Relaxed structures from a DFT study of Ba on W's site in WO3 (P21/c)

They can include metastable forms and reference structures, such as a clean host or a free molecule. Learned potentials proposed many of the starting structures, and made any amorphous part.

A periodic cell (BaO48W15, charge -4), relaxed in r2SCAN with forces of up to 0.35 eV/Å left:
64
Lattice="0 -10.3897 0 10.5708 0 0.0118 5.0934 -5.1948 7.7434" pbc="T T T"
O 9.405 -6.891 0.038
O 2.422 -11.069 1.415
O 9.91 -10.303 1.411
Ba 1.32 -8.907 1.497
O 7.704 -5.315 1.542
O 5.038 -4.919 1.572
W 6.513 -9.235 1.694
O 2.383 -5.586 1.724
W 1.308 -4.066 1.703
W 6.541 -3.864 1.727
O 7.535 -10.692 1.82
O 4.921 -10.114 1.806
O 10.286 -4.943 1.782
O 8.116 -8.06 2.105
O 5.652 -7.45 2.074
W 3.803 -11.794 2.227
W 9.339 -11.76 2.224
O 2.907 -3.054 2.227
O 8.117 -2.79 2.195
O 10.871 -2.42 2.168
O 5.481 -2.325 2.202
W 4.064 -6.531 2.308
W 9.074 -6.514 2.322
O 3.231 -8.004 2.72
O 10.626 -7.207 2.749
O 6.518 -4.226 3.732
O 6.554 -9.343 3.832
O 3.602 -11.285 3.916
O 9.393 -11.262 3.923
O 11.878 -4.263 3.85
O 8.659 -6.044 3.981
O 4.126 -5.92 3.972
O 11.779 -9.661 4.096
O 7.774 -12.799 5.144
O 4.769 -13.179 5.151
W 6.363 -14.024 5.518
O 4.993 -7.983 5.537
O 10.169 -7.945 5.451
O 12.937 -7.607 5.485
O 10.295 -13.215 5.582
W 6.53 -9.143 5.578
W 11.823 -3.959 5.583
O 12.86 -12.831 5.676
W 11.671 -8.939 5.661
O 7.577 -7.628 5.713
O 5.305 -10.601 5.918
O 10.566 -5.4 5.883
W 9.184 -11.773 6.041
O 7.92 -10.297 5.991
W 14.339 -11.629 6.082
W 14.53 -6.504 6.063
W 8.998 -6.363 6.079
O 13.231 -5.088 6.073
O 10.533 -10.559 6.25
O 5.329 -5.284 6.203
O 13.219 -10.247 6.258
O 7.882 -4.956 6.263
O 6.355 -13.158 7.07
O 11.648 -14.144 7.682
O 8.954 -12.195 7.742
O 6.428 -8.931 7.702
O 11.689 -8.601 7.705
O 14.356 -7.015 7.719
O 9.248 -6.862 7.736

A periodic cell (BaO48W15), relaxed in r2SCAN with forces of up to 0.36 eV/Å left:
64
Lattice="0 -10.3897 0 10.5708 0 0.0118 5.0934 -5.1948 7.7434" pbc="T T T"
O 3.183 -9.804 0.005
O 9.507 -6.889 0.023
O 9.196 -1.656 0.029
O 3.946 -6.797 0.107
O 2.596 -10.655 0.978
Ba 1.055 -8.496 0.953
O 7.633 -5.35 1.429
W 6.571 -3.897 1.51
O 4.975 -4.822 1.624
O 7.541 -10.593 1.726
W 6.521 -9.122 1.692
W 1.188 -3.945 1.685
O 10.021 -10.221 1.768
O 2.368 -5.319 1.756
O 10.195 -4.926 1.832
O 4.946 -10.091 1.852
O 2.661 -2.649 2.026
O 8.058 -7.948 2.092
O 7.931 -2.765 2.11
W 3.939 -11.73 2.192
O 5.553 -7.44 2.209
O 10.656 -2.405 2.25
W 9.203 -11.678 2.285
W 4.019 -6.455 2.316
O 5.389 -2.354 2.317
O 2.94 -7.815 2.441
W 9.073 -6.437 2.403
O 10.558 -7.266 2.777
O 6.569 -4.355 3.72
O 6.564 -9.3 3.849
O 3.662 -11.352 3.902
O 11.934 -9.675 3.887
O 11.833 -4.112 3.862
O 9.004 -11.444 4.042
O 4.056 -5.941 4.034
O 8.672 -5.993 4.075
O 10.224 -8.072 5.325
O 4.887 -13.256 5.395
O 12.945 -7.63 5.435
W 6.353 -3.914 5.372
W 11.843 -9.087 5.486
O 10.138 -13.217 5.583
W 6.4 -9.018 5.57
O 4.939 -7.939 5.553
W 11.663 -3.804 5.58
O 12.855 -12.798 5.704
O 7.616 -7.651 5.741
O 7.491 -12.995 5.857
O 5.322 -10.625 5.882
O 10.603 -5.441 5.895
W 9.262 -6.667 6.032
W 9.101 -11.596 6.132
W 14.383 -11.644 6.071
O 10.595 -10.59 6.099
O 7.87 -10.272 6.11
W 14.357 -6.395 6.092
O 13.173 -5.037 6.107
O 13.254 -10.232 6.228
O 5.353 -5.285 6.272
O 7.908 -5.119 6.39
O 11.621 -8.603 7.564
O 11.557 -14.021 7.692
O 6.234 -8.866 7.687
O 9.391 -6.998 7.73

A periodic cell (BaO48W15, charge -3, atomic moments summing to 0.9 μB), relaxed in r2SCAN with forces of up to 0.41 eV/Å left:
64
Lattice="0 -10.3897 0 10.5708 0 0.0118 5.0934 -5.1948 7.7434" pbc="T T T"
O 3.971 -6.95 0.048
O 9.435 -6.889 0.023
O 4.144 -1.664 0.005
Ba 1.323 -8.855 1.269
O 2.432 -11.018 1.473
O 9.941 -10.291 1.504
O 7.693 -5.306 1.526
O 5.045 -4.903 1.57
W 6.551 -3.844 1.621
W 6.521 -9.238 1.707
O 2.394 -5.555 1.725
W 1.307 -4.064 1.71
O 7.544 -10.692 1.807
O 4.932 -10.121 1.842
O 10.285 -4.95 1.8
O 8.098 -8.042 2.091
O 5.644 -7.461 2.148
W 3.809 -11.792 2.242
O 2.897 -3.036 2.223
O 8.096 -2.803 2.195
O 5.488 -2.35 2.215
O 10.851 -2.42 2.187
W 9.331 -11.762 2.253
W 4.08 -6.521 2.328
W 9.088 -6.515 2.317
O 3.15 -7.955 2.658
O 10.619 -7.273 2.689
O 6.511 -4.275 3.745
O 6.574 -9.355 3.854
O 11.872 -4.245 3.867
O 3.623 -11.328 3.95
O 9.333 -11.305 3.968
O 11.793 -9.623 4
O 8.697 -6.051 3.985
O 4.137 -5.929 4.007
O 4.73 -13.255 5.208
O 7.748 -12.857 5.15
O 10.191 -7.941 5.421
W 6.289 -3.754 5.436
O 12.96 -7.596 5.454
O 10.261 -13.214 5.594
W 6.523 -9.147 5.594
W 11.683 -8.94 5.575
O 5.014 -7.95 5.574
W 11.797 -3.946 5.598
O 12.827 -12.809 5.705
O 7.605 -7.655 5.718
O 5.286 -10.594 5.898
O 10.565 -5.4 5.903
O 7.911 -10.325 6.037
W 9.207 -11.734 6.084
W 14.313 -11.615 6.072
W 14.485 -6.508 6.07
W 8.997 -6.367 6.088
O 13.228 -5.07 6.084
O 10.568 -10.552 6.206
O 13.213 -10.22 6.246
O 5.33 -5.246 6.262
O 7.862 -4.975 6.272
O 6.605 -12.932 6.859
O 11.682 -8.565 7.646
O 11.621 -14.132 7.698
O 6.408 -8.927 7.709
O 14.334 -6.972 7.737

A periodic cell (BaO48W15, charge -1, atomic moments summing to 0.8 μB), relaxed in r2SCAN with forces of up to 0.28 eV/Å left:
64
Lattice="0 -10.3897 0 10.5708 0 0.0118 5.0934 -5.1948 7.7434" pbc="T T T"
O 9.5 -6.815 0.025
O 4.166 -1.604 0.022
O 4.041 -6.951 0.08
Ba 1.11 -8.888 1.156
O 2.522 -10.852 1.529
O 9.686 -10.283 1.479
O 7.66 -5.315 1.513
O 4.975 -4.938 1.533
W 6.462 -3.898 1.568
O 7.634 -10.684 1.749
W 6.582 -9.095 1.722
O 2.353 -5.547 1.7
W 1.343 -4.018 1.705
O 5.095 -10.161 1.923
O 10.256 -4.841 1.871
O 8.128 -7.982 2.039
O 2.88 -2.967 2.142
W 3.863 -11.73 2.227
O 5.615 -7.487 2.204
O 5.514 -2.384 2.221
O 10.843 -2.321 2.175
W 9.234 -11.88 2.307
W 3.993 -6.57 2.288
W 9.143 -6.414 2.319
O 8.072 -2.877 2.261
O 3.074 -8.03 2.47
O 10.657 -7.22 2.652
O 6.448 -4.388 3.723
O 11.701 -9.631 3.927
O 6.724 -9.354 3.863
O 11.934 -4.193 3.866
O 3.653 -11.384 3.952
O 9.219 -11.423 4.024
O 4.024 -6.014 3.973
O 8.721 -6.04 3.991
O 4.765 -13.296 5.31
O 10.16 -7.956 5.433
O 12.904 -7.616 5.385
W 6.196 -3.974 5.405
O 7.59 -12.828 5.46
W 11.63 -8.987 5.519
O 5.01 -8.011 5.529
O 10.262 -13.227 5.587
W 6.598 -9.198 5.6
W 11.86 -3.987 5.607
O 12.847 -12.803 5.758
O 5.335 -10.62 5.844
O 7.595 -7.64 5.764
O 10.572 -5.389 5.885
W 14.411 -6.69 6.045
W 9.305 -11.749 6.117
W 14.314 -11.587 6.068
O 7.989 -10.316 6.103
W 8.999 -6.365 6.093
O 13.25 -5.093 6.105
O 10.668 -10.586 6.219
O 13.243 -10.169 6.185
O 5.308 -5.378 6.228
O 7.838 -4.974 6.243
O 6.833 -12.969 6.707
O 11.658 -8.581 7.616
O 11.61 -14.095 7.716
O 6.372 -8.922 7.708
O 14.282 -7.101 7.722

A periodic cell (BaO48W15), relaxed in r2SCAN with forces of up to 0.21 eV/Å left:
64
Lattice="0 -10.3897 0 10.5708 0 0.0118 5.0934 -5.1948 7.7434" pbc="T T T"
O 9.034 -1.63 0.015
O 3.919 -6.736 0.076
Ba 1.634 -9.33 1.204
O 7.696 -5.568 1.435
O 5.076 -4.892 1.599
W 6.737 -4.055 1.552
O 2.331 -1.308 1.634
O 9.948 -10.238 1.673
O 4.801 -10.052 1.692
W 6.477 -8.925 1.7
O 10.197 -5.019 1.659
W 11.565 -3.849 1.68
O 7.356 -10.689 1.829
O 2.38 -5.207 1.825
O 2.698 -2.681 2.023
O 8.122 -8.149 2.083
O 5.515 -7.46 2.135
W 4.223 -11.706 2.193
W 8.958 -11.556 2.238
W 9.278 -6.655 2.196
O 8.072 -2.933 2.19
O 10.577 -2.4 2.156
O 10.774 -7.501 2.327
W 3.846 -6.27 2.298
O 5.577 -2.44 2.255
O 3.029 -7.793 2.503
O 6.598 -4.47 3.73
O 6.428 -9.299 3.835
O 11.704 -4.08 3.811
O 3.909 -11.366 3.885
O 11.903 -9.703 3.891
O 8.998 -6.22 3.888
O 9.022 -11.34 4.004
O 4.034 -5.853 4.011
O 4.848 -13.326 5.294
O 12.923 -7.589 5.384
W 6.497 -4.159 5.446
W 11.989 -9.209 5.53
O 10.294 -8.044 5.464
W 11.633 -3.726 5.531
O 10.106 -13.134 5.585
O 12.83 -12.751 5.605
O 7.472 -12.746 5.554
W 6.373 -8.962 5.563
O 4.9 -7.908 5.579
O 7.602 -7.604 5.65
O 10.589 -5.361 5.921
W 4.02 -11.863 5.99
O 5.369 -10.633 5.973
W 9.302 -6.65 5.995
W 9.118 -11.49 6.12
O 10.647 -10.55 6.14
O 13.35 -10.262 6.088
O 7.909 -10.146 6.097
W 14.234 -6.396 6.072
O 7.92 -5.058 6.098
O 13.139 -4.966 6.056
O 5.305 -5.341 6.256
O 6.804 -13.1 6.818
O 11.807 -8.695 7.617
O 11.581 -13.964 7.694
O 14.555 -12.227 7.722
O 6.237 -8.77 7.679
O 9.334 -6.889 7.737

A periodic cell (BaO48W15), relaxed in r2SCAN with forces of up to 0.39 eV/Å left:
64
Lattice="0 -10.3897 0 10.5708 0 0.0118 5.0934 -5.1948 7.7434" pbc="T T T"
O 3.879 -6.88 0.025
O 4.08 -1.803 0.011
O 9.312 -1.685 0.013
O 9.19 -6.8 0.091
Ba 1.729 -8.712 1.283
O 7.624 -5.331 1.515
O 5.067 -4.908 1.482
O 2.416 -11.061 1.589
O 10.184 -10.145 1.556
W 6.755 -3.711 1.583
O 7.654 -10.694 1.706
W 6.5 -9.327 1.702
O 2.226 -5.695 1.738
W 1.152 -3.968 1.728
O 4.976 -10.321 1.805
O 10.222 -4.973 1.827
W 9.399 -11.553 2.184
O 7.789 -7.959 2.178
W 3.96 -6.095 2.204
O 2.883 -3.177 2.216
O 8.204 -2.786 2.154
O 5.494 -2.469 2.215
O 10.862 -2.371 2.177
O 5.264 -7.669 2.276
W 9.007 -6.544 2.295
W 3.789 -1.526 2.254
O 10.46 -7.483 2.46
O 3.857 -8.038 2.557
O 6.542 -4.353 3.699
O 6.495 -9.476 3.849
O 9.334 -11.252 3.923
O 11.872 -9.566 3.891
O 3.962 -5.73 3.909
O 11.792 -4.269 3.89
O 3.727 -11.532 3.994
O 8.801 -6.082 3.996
O 7.736 -12.878 5.305
O 10.179 -8.011 5.4
O 12.931 -7.553 5.378
W 6.698 -3.941 5.396
W 11.795 -8.957 5.495
O 4.901 -8.018 5.501
O 4.9 -13.292 5.594
O 10.233 -13.193 5.59
W 6.394 -9.088 5.557
W 11.721 -3.884 5.606
O 12.857 -12.838 5.677
O 7.541 -7.655 5.662
O 5.292 -10.636 6.026
O 7.909 -10.289 6.014
O 5.407 -5.434 6.043
O 10.562 -5.445 6.008
W 9.188 -11.594 6.07
W 14.298 -11.592 6.128
W 9.135 -6.575 6.069
W 14.469 -6.399 6.076
O 13.212 -5.051 6.136
O 10.627 -10.531 6.181
O 13.225 -10.159 6.159
O 7.935 -5.006 6.265
O 5.688 -13.414 6.86
O 11.758 -8.498 7.61
O 11.566 -14.108 7.728
O 6.347 -8.923 7.733

A periodic cell (BaO48W15, charge -1, atomic moments summing to 0.8 μB), relaxed in r2SCAN with forces of up to 0.26 eV/Å left:
64
Lattice="0 -10.3897 0 10.5708 0 0.0118 5.0934 -5.1948 7.7434" pbc="T T T"
O 9.448 -6.953 0.016
O 9.151 -1.779 0.026
O 3.991 -6.887 0.087
Ba 1.439 -9.164 1.176
O 2.35 -11.381 1.529
O 7.65 -5.452 1.453
O 9.88 -10.293 1.639
O 4.996 -4.901 1.595
W 6.6 -3.984 1.562
W 6.557 -9.175 1.701
O 2.386 -5.437 1.747
W 1.241 -4.019 1.695
O 7.442 -10.728 1.777
O 4.828 -10.098 1.804
O 10.245 -5.001 1.769
O 8.072 -8.103 2.05
O 2.849 -2.953 2.15
W 4.023 -11.734 2.25
O 5.57 -7.5 2.208
W 9.196 -6.582 2.238
O 8.012 -2.882 2.198
O 10.713 -2.449 2.238
W 9.214 -11.777 2.288
W 4.038 -6.509 2.345
O 5.482 -2.425 2.262
O 10.666 -7.463 2.489
O 3.001 -7.885 2.574
O 6.532 -4.441 3.729
O 11.828 -9.693 3.945
O 6.527 -9.384 3.853
O 8.838 -6.15 3.914
O 11.833 -4.193 3.856
O 3.765 -11.378 3.965
O 9.129 -11.412 4.035
O 4.079 -5.959 4.043
O 4.782 -13.345 5.272
O 10.204 -8.011 5.393
O 12.921 -7.617 5.421
W 6.229 -4.012 5.401
O 7.552 -12.834 5.493
W 11.694 -9.025 5.523
O 10.179 -13.213 5.576
W 6.425 -9.062 5.578
O 4.943 -8.003 5.574
W 11.691 -3.844 5.57
O 12.838 -12.814 5.689
O 7.602 -7.666 5.685
O 10.61 -5.427 5.888
O 5.364 -10.665 5.952
W 9.175 -11.595 6.14
W 14.376 -11.638 6.071
O 7.947 -10.258 6.122
W 14.296 -6.499 6.095
W 9.072 -6.425 6.057
O 13.211 -5.049 6.127
O 10.662 -10.595 6.202
O 13.281 -10.232 6.196
O 7.895 -5.031 6.19
O 5.348 -5.394 6.275
O 6.81 -13.046 6.767
O 11.695 -8.635 7.614
O 11.563 -14.094 7.703
O 6.324 -8.871 7.709
O 9.308 -6.87 7.723

A periodic cell (BaO48W15, charge -1, atomic moments summing to 0.9 μB), relaxed in r2SCAN with forces of up to 0.24 eV/Å left:
64
Lattice="0 -10.3897 0 10.5708 0 0.0118 5.0934 -5.1948 7.7434" pbc="T T T"
O 4.228 -1.702 0.008
O 9.156 -1.655 0.016
O 9.261 -6.796 0.092
Ba 1.658 -9.099 1.201
O 7.658 -5.43 1.532
O 2.387 -11.376 1.611
O 10.015 -10.208 1.578
O 5.036 -4.918 1.551
W 6.638 -3.943 1.571
W 6.482 -8.948 1.727
W 11.696 -3.798 1.732
O 7.435 -10.638 1.837
O 4.83 -10.094 1.816
O 2.329 -5.384 1.765
O 10.241 -4.941 1.777
O 8.073 -8.052 2.116
O 5.508 -7.453 2.102
W 9.057 -11.529 2.205
O 2.855 -2.951 2.192
O 8.046 -2.84 2.151
O 10.67 -2.373 2.194
W 4.072 -11.716 2.289
W 9.233 -6.527 2.257
W 3.849 -6.296 2.323
O 5.503 -2.436 2.28
O 10.693 -7.441 2.414
O 3.12 -7.848 2.674
O 6.527 -4.422 3.726
O 9.187 -11.247 3.949
O 11.87 -9.642 3.937
O 6.458 -9.294 3.864
O 11.802 -4.152 3.866
O 3.872 -11.415 4.033
O 8.918 -6.114 3.959
O 4.01 -5.775 4.002
O 7.697 -12.872 5.271
O 10.168 -8.032 5.406
O 12.886 -7.544 5.419
W 6.702 -3.962 5.405
W 11.808 -8.989 5.525
O 4.867 -7.962 5.549
O 4.904 -13.254 5.627
O 10.213 -13.154 5.575
W 6.393 -8.971 5.589
W 11.725 -3.784 5.579
O 12.872 -12.75 5.656
O 7.554 -7.56 5.699
O 7.883 -10.213 6.029
W 9.227 -6.561 6.049
O 10.614 -5.399 5.95
W 9.115 -11.562 6.067
W 14.369 -11.555 6.134
O 5.326 -10.562 6.079
W 14.421 -6.342 6.093
O 13.206 -4.968 6.119
O 10.595 -10.554 6.183
O 13.254 -10.139 6.182
O 5.398 -5.399 6.16
O 7.979 -4.981 6.232
O 5.712 -13.371 6.845
O 11.693 -8.62 7.614
O 11.577 -14.018 7.712
O 8.868 -12.097 7.736
O 6.311 -8.752 7.719

A periodic cell (BaO48W15, charge -2), relaxed in r2SCAN with forces of up to 0.22 eV/Å left:
64
Lattice="0 -10.3897 0 10.5708 0 0.0118 5.0934 -5.1948 7.7434" pbc="T T T"
O 9.467 -6.901 0.021
O 9.159 -1.657 0.025
O 3.751 -6.857 0.061
O 6.659 -3.492 0.105
O 2.972 -0.929 0.648
O 9.841 -10.182 1.507
O 7.731 -5.562 1.559
O 5.083 -4.952 1.644
W 6.368 -9.079 1.732
W 11.688 -3.831 1.728
O 4.865 -10.141 1.816
O 2.34 -5.381 1.819
O 10.279 -4.969 1.751
O 7.381 -10.752 1.947
Ba 1.589 -9.696 1.907
W 6.731 -4.13 1.95
W 9.316 -6.76 2.006
O 8.159 -8.155 2.055
O 5.55 -7.503 2.067
O 10.805 -2.278 2.111
W 9.022 -11.565 2.228
O 2.874 -2.922 2.216
O 8.189 -2.921 2.202
W 4.057 -1.537 2.237
W 3.83 -6.357 2.278
O 5.585 -2.386 2.343
O 10.829 -7.508 2.358
O 3.123 -7.919 2.585
O 6.5 -9.256 3.835
O 9.023 -6.221 3.826
O 6.584 -4.354 3.791
O 3.649 -11.314 3.869
O 11.782 -4.071 3.863
O 9.289 -11.278 3.961
O 4.03 -5.909 3.982
O 11.794 -9.693 4.383
O 4.806 -13.173 5.323
O 7.572 -12.676 5.336
W 6.544 -9.025 5.583
O 4.886 -8.014 5.608
O 7.505 -7.494 5.613
O 12.836 -7.483 5.573
W 11.847 -3.835 5.609
W 6.393 -13.994 5.711
O 10.197 -13.194 5.689
O 12.815 -12.679 5.687
O 10.111 -7.975 5.669
W 9.087 -6.291 5.685
O 5.366 -10.616 5.899
W 11.704 -8.858 5.926
O 10.653 -5.404 5.866
W 14.39 -11.542 6.041
O 7.954 -10.151 5.988
O 8.01 -4.904 5.977
O 13.272 -4.934 6.021
W 9.195 -11.67 6.121
W 14.513 -6.461 6.08
O 5.374 -5.374 6.163
O 13.342 -10.14 6.315
O 10.56 -10.574 6.4
O 6.405 -13.691 7.426
O 11.629 -14.14 7.714
O 6.371 -8.83 7.701
O 9.11 -6.832 7.669

A periodic cell (BaO48W15, charge -2), relaxed in r2SCAN with forces of up to 0.18 eV/Å left:
64
Lattice="0 -10.3897 0 10.5708 0 0.0118 5.0934 -5.1948 7.7434" pbc="T T T"
O 9.444 -6.78 0.134
Ba 1.123 -8.638 1.139
O 9.942 -10.268 1.49
O 5.005 -4.875 1.494
W 6.492 -3.788 1.545
O 7.654 -5.279 1.565
O 2.39 -10.803 1.729
W 6.515 -9.214 1.705
O 2.343 -5.499 1.698
W 1.268 -4.009 1.694
O 7.536 -10.665 1.783
O 10.24 -4.868 1.843
O 4.93 -10.093 1.887
O 8.091 -8.013 2.084
O 5.616 -7.438 2.106
O 2.879 -2.952 2.139
O 8.074 -2.786 2.148
O 5.487 -2.301 2.099
W 9.306 -11.741 2.22
W 4.045 -6.514 2.249
O 10.842 -2.36 2.185
W 3.767 -11.716 2.254
W 9.038 -6.46 2.321
O 3.085 -7.948 2.479
O 10.596 -7.167 2.732
O 6.384 -4.242 3.695
O 11.823 -9.616 3.912
O 6.569 -9.321 3.854
O 4.077 -5.948 3.938
O 11.894 -4.126 3.877
O 3.779 -11.489 4.037
O 9.278 -11.318 3.958
O 8.671 -6.069 4.027
O 7.531 -12.701 5.325
O 12.927 -7.578 5.369
W 6.475 -3.761 5.371
W 11.871 -9.029 5.522
O 10.173 -8.091 5.455
O 4.912 -8.007 5.503
O 10.181 -13.236 5.563
W 6.439 -9 5.578
W 11.731 -3.814 5.6
O 7.56 -7.581 5.722
O 4.937 -13.255 5.76
O 12.868 -12.773 5.776
O 10.683 -5.485 5.862
O 8.068 -4.925 5.862
W 9.164 -11.569 6.039
O 5.38 -10.626 5.98
O 7.976 -10.188 6.033
W 9.246 -6.593 5.98
W 14.473 -6.37 6.038
W 14.424 -11.619 6.139
O 5.425 -5.362 6.129
O 13.261 -5.009 6.073
O 10.674 -10.607 6.164
O 13.304 -10.172 6.191
O 7.6 -14.617 7.041
O 11.69 -8.562 7.567
O 11.574 -14.13 7.686
O 8.965 -12.067 7.726
O 6.345 -8.868 7.691
O 14.338 -6.935 7.685
O 9.148 -6.724 7.718

A periodic cell (BaO48W15, charge -3, atomic moments summing to 0.9 μB), relaxed in r2SCAN with forces of up to 0.21 eV/Å left:
64
Lattice="0 -10.3897 0 10.5708 0 0.0118 5.0934 -5.1948 7.7434" pbc="T T T"
O 3.751 -6.968 0.014
O 6.544 -3.445 0.043
O 9.503 -6.806 0.064
O 9.36 -10.242 1.244
O 2.61 -10.922 1.318
O 7.602 -5.388 1.533
O 4.875 -4.965 1.545
W 6.649 -8.956 1.682
O 2.268 -5.492 1.701
W 1.394 -3.852 1.663
O 7.442 -10.712 1.778
O 5.071 -10.046 1.847
O 10.218 -4.72 1.792
W 6.387 -4.066 1.933
O 5.527 -7.458 2.032
O 10.822 -2.19 2.036
Ba 11.47 -9.421 2.067
O 8.163 -7.951 2.066
O 2.87 -2.896 2.083
W 4.007 -11.561 2.183
W 3.822 -6.603 2.191
W 9.274 -6.291 2.225
O 5.456 -2.373 2.237
W 9.134 -1.466 2.188
O 8.057 -2.881 2.266
O 3.026 -8.113 2.443
O 10.771 -7.124 2.54
O 6.65 -9.239 3.788
O 6.423 -4.342 3.752
O 11.881 -4.052 3.798
O 3.683 -11.255 3.905
O 9.3 -11.311 3.876
O 3.941 -6.069 3.875
O 8.848 -5.988 3.914
O 11.848 -9.862 4.439
O 7.635 -12.79 5.31
O 4.851 -13.155 5.361
O 10.164 -7.961 5.419
W 6.578 -9.054 5.532
O 4.966 -8.006 5.465
O 12.862 -7.541 5.492
W 11.885 -3.849 5.548
O 10.268 -13.173 5.604
O 12.883 -12.701 5.681
O 7.61 -7.561 5.687
W 6.38 -14.047 5.762
O 10.663 -5.337 5.841
O 5.389 -10.575 5.881
O 7.954 -10.24 5.95
W 11.67 -8.886 5.896
W 14.488 -6.545 6.018
W 9.123 -6.332 6.039
O 13.274 -4.998 5.984
W 9.184 -11.724 6.08
W 14.395 -11.517 6.112
O 5.32 -5.386 6.126
O 7.955 -4.976 6.161
O 10.506 -10.571 6.393
O 13.352 -10.116 6.391
O 6.385 -13.647 7.451
O 11.731 -14.022 7.667
O 6.42 -8.834 7.653
O 14.288 -7.076 7.668
O 9.395 -6.793 7.7

A periodic cell (BaO48W15, charge -4), relaxed in r2SCAN with forces of up to 0.32 eV/Å left:
64
Lattice="0 -10.3897 0 10.5708 0 0.0118 5.0934 -5.1948 7.7434" pbc="T T T"
O 4.29 -1.699 0.022
O 9.153 -1.735 0.027
O 2.429 -11.174 1.355
O 10.079 -10.226 1.448
Ba 1.656 -8.897 1.505
O 7.719 -5.372 1.583
O 5.085 -4.955 1.646
W 6.383 -9.065 1.72
O 7.519 -10.644 1.844
O 2.326 -5.596 1.781
W 1.163 -3.894 1.76
W 6.651 -3.862 1.751
O 4.895 -10.128 1.889
O 10.26 -4.969 1.882
O 8.11 -8.09 1.961
O 5.615 -7.443 2.075
W 3.826 -11.85 2.196
W 9.162 -11.519 2.188
O 2.906 -3.117 2.178
O 8.144 -2.8 2.218
O 5.489 -2.379 2.24
O 10.79 -2.377 2.161
W 9.133 -6.596 2.282
W 3.918 -6.312 2.385
O 10.657 -7.365 2.641
O 3.384 -7.922 2.857
O 6.552 -4.275 3.791
O 3.561 -11.395 3.9
O 9.319 -11.153 3.913
O 6.57 -9.223 3.853
O 11.876 -4.165 3.878
O 11.817 -9.692 4.027
O 8.73 -6.244 3.974
O 3.982 -5.733 4.057
O 7.733 -12.759 5.213
O 4.763 -13.251 5.264
O 10.244 -13.137 5.507
O 10.233 -8.029 5.494
O 12.872 -7.566 5.518
W 6.333 -9.096 5.595
O 4.927 -7.94 5.563
W 6.518 -4.101 5.625
W 11.625 -3.898 5.608
W 11.81 -9.324 5.711
O 12.781 -12.764 5.805
O 5.336 -10.63 5.813
O 10.592 -5.425 5.833
O 7.55 -7.613 5.861
W 14.425 -11.905 5.993
W 8.931 -11.707 6.009
W 9.151 -6.689 6.045
O 7.938 -10.162 6.058
W 14.221 -6.474 6.08
O 10.612 -10.608 6.233
O 13.34 -10.178 6.191
O 5.343 -5.417 6.156
O 8.02 -5.007 6.171
O 13.22 -4.947 6.193
O 6.353 -13.412 7.022
O 11.459 -14.14 7.689
O 8.862 -12.184 7.707
O 14.598 -12.08 7.743
O 6.293 -8.946 7.734
O 11.722 -8.642 7.745

A periodic cell (BaO48W15, charge -4), relaxed in r2SCAN with forces of up to 0.24 eV/Å left:
64
Lattice="0 -10.3897 0 10.5708 0 0.0118 5.0934 -5.1948 7.7434" pbc="T T T"
O 6.589 -3.415 0.012
O 9.529 -6.844 0.075
O 9.731 -10.434 1.178
O 2.53 -10.873 1.385
O 7.661 -5.337 1.541
O 4.969 -4.915 1.539
W 6.566 -9.221 1.704
O 2.348 -5.514 1.696
W 1.297 -4.008 1.671
O 7.478 -10.735 1.839
O 10.23 -4.795 1.793
O 4.968 -10.064 1.877
W 6.455 -3.936 1.922
O 8.22 -8.065 2.049
Ba 11.5 -9.136 2.065
O 5.645 -7.442 2.071
O 2.898 -2.958 2.128
W 9.28 -11.82 2.19
W 3.825 -11.725 2.209
W 4.009 -6.601 2.206
O 8.116 -2.845 2.211
O 5.496 -2.308 2.218
O 10.896 -2.33 2.158
W 9.085 -6.444 2.284
O 3.147 -8.077 2.469
O 10.706 -6.968 2.721
O 6.475 -4.286 3.744
O 6.676 -9.277 3.813
O 11.943 -4.144 3.842
O 3.638 -11.322 3.934
O 9.372 -11.232 3.88
O 4.033 -6.023 3.889
O 8.636 -6.078 3.959
O 11.872 -9.86 4.402
O 4.862 -13.18 5.346
O 7.682 -12.797 5.276
O 4.989 -8.031 5.419
O 10.167 -7.98 5.439
O 12.895 -7.563 5.443
O 10.297 -13.189 5.565
W 6.56 -9.097 5.559
W 11.874 -3.907 5.584
W 6.412 -14.045 5.73
O 12.895 -12.769 5.746
O 7.599 -7.608 5.763
O 10.627 -5.391 5.805
O 5.385 -10.618 5.868
W 11.699 -8.891 5.864
O 7.964 -10.277 5.98
W 3.954 -6.548 5.989
O 13.276 -5.059 6.042
W 9.221 -11.721 6.064
W 14.387 -11.567 6.128
W 9.084 -6.368 6.062
O 5.356 -5.392 6.129
O 7.958 -4.981 6.194
O 10.549 -10.574 6.38
O 13.348 -10.158 6.394
O 6.433 -13.585 7.406
O 14.35 -7.171 7.615
O 11.659 -14.157 7.678
O 8.93 -12.182 7.744
O 6.385 -8.901 7.662
O 9.341 -6.804 7.738
